{"formula": "iridium ditelluride", "sg": "C2/m, #12", "xc": "r²SCAN", "absorption cross section per unit volume of a small sphere in water from 400 to 700 nm [μm²/μm³]": 8.5, "absorption cross section per unit volume of a small sphere in water from 700 to 1350 nm [μm²/μm³]": 3.4}
{"formula": "CaMg15In4", "sg": "P4/mmm, #123", "xc": "r²SCAN", "average QTAIM atomic volume of Ca [Å³]": 16.4, "average QTAIM atomic volume of Mg [Å³]": 14.7, "average QTAIM atomic volume of In [Å³]": 56.2}
{"formula": "RbNaMnS3", "sg": "P-1, #2", "xc": "r2SCAN+rVV10", "minimum manganese–sulfur bond distance d_min [Å]": 2.22, "minimum sodium–sulfur bond distance d_min [Å]": 2.76, "minimum rubidium–sulfur bond distance d_min [Å]": 3.23}
{"formula": "RbLi3Se2", "sg": "C2/m, #12", "xc": "r2SCAN shifted to the HSE06 gap", "long-wavelength index of refraction": 1.97, "electronic dielectric constant": 3.90, "refractive index at 589 nm": 2.06, "long-wavelength Δn": 0.012, "optical birefringence at 589 nm": 0.018, "νd": 16}
{"formula": "Cr3Pt", "sg": "Pm-3n", "xc": "r²SCAN", "elastic stiffness C11 [GPa]": 284, "elastic stiffness C12 [GPa]": 42.9, "elastic stiffness C44 [GPa]": 79.3}
{"formula": "TbTmAg2O4", "sg": "P-3m1, #164", "xc": "r²SCAN", "remark": "4f levels left out", "computed Eg^dir [eV]": 3.10}
{"formula": "Sc2IrGe3", "sg": "Cm, #8", "xc": "r²SCAN", "average interband contribution to Im(ε) in the 800–2500 nm range": 41}
{"formula": "LaNi4P3", "sg": "P4/mmm, #123", "xc": "r²SCAN", "volume per atom [Å3/atom]": 14.6}
{"formula": "Fe2MnAl", "sg": "P4/mmm, #123", "xc": "r²SCAN", "total magnetic moment per atom [μB/atom]": 2.01, "measured": "Fe2MnAl (Fm-3m): saturation moment per atom = 0.295 μB (spontaneous magnetisation)"}
{"formula": "C32H30CoN2O10", "sg": "P-1", "xc": "r2SCAN+rVV10 shifted to the HSE06 gap", "photon energy at which the direct absorption coefficient reaches 1 μm⁻¹ [eV]": 4.68, "computed onset energy in excess of the band gap Eg [eV]": 0.62, "photon energy at which the direct absorption coefficient reaches 10 μm⁻¹ [eV]": 6.39, "direct optical absorption coefficient α at λ = 589 nm [per μm]": 0.00, "theoretical maximum power conversion efficiency of a 0.5 μm thick solar cell from direct absorption [%]": 0.0}
{"formula": "Mg3Rh2Cu", "sg": "Cmmm, #65", "xc": "r²SCAN", "elastic stiffness C11 [GPa]": 198, "elastic stiffness C12 [GPa]": 54.6, "elastic stiffness C13 [GPa]": 81.6, "elastic stiffness C22 [GPa]": 194, "elastic stiffness C23 [GPa]": 81.3, "elastic stiffness C33 [GPa]": 168}
{"formula": "C15H17FN2O5", "sg": "P2_1, #4", "xc": "r2SCAN+rVV10", "2p orbital population per C atom (occupied states)": 2.7, "occupied C 2p band centre relative to the VBM [eV]": -5.09, "1s orbital population per H atom (occupied states)": 0.7, "occupied H 1s band centre relative to the VBM [eV]": -5.30, "2p orbital population per O atom (occupied states)": 4.4, "occupied O 2p band centre relative to the VBM [eV]": -4.03}